Task: estimate the PBEsol result for Cu2PbGeO4 (I222).
Answer: reciprocal of the direction-averaged inverse hole effective mass 1.031 m_0

Task: estimate the mBJ result for In2Si2O7 (P21/m) (lattice parameters set to Y2Si2O7 values) (remark: doubtful).
Answer: reciprocal of the direction-averaged inverse hole effective mass 7.944 m_0

Task: estimate the PBEsol result for cubic perovskite BaSiO3 (remark: doubtful).
Answer: reciprocal of the direction-averaged inverse hole effective mass 0.902 m_0

Q: What does PBEsol give for Tl2ScYSe4 (P1)?
A: The reciprocal of the direction-averaged inverse hole effective mass is 0.218 m_0 and the ΔE vs. P2/m order is -2.424 meV atom⁻¹.

Q: What does HLE17 give for 3R-MoSe2 (+2% [0001] uniaxial strain)?
A: The reciprocal of the direction-averaged inverse hole effective mass is 1.211 m_0.
Measurements on MoSe2 (P63/mmc) find a hole mass of 0.6 m_e (monolayer, 80 K, micro-ARPES).

Q: What does PBEsol give for ZrBaO3 (I4/mcm) (applied [100]–[001] shear of +2.25%) (remark: doubtful)?
A: The reciprocal of the direction-averaged inverse hole effective mass is 4.152 m_0.

Task: estimate the r²SCAN result for ordered Mg0.5Zn0.375Cd0.125Se (C2) (+4.5% [001] uniaxial strain, lateral dimensions fixed).
Answer: reciprocal of the direction-averaged inverse hole effective mass 0.461 m_0, E_strained − E_unstrained 12.90 meV atom⁻¹ and tension-positive uniaxial stress 3.650 GPa

Task: estimate the TASK result for AsOF (Cc) ((100)-plane biaxial strain: +1%).
Answer: reciprocal of the direction-averaged inverse hole effective mass 1.800 m_0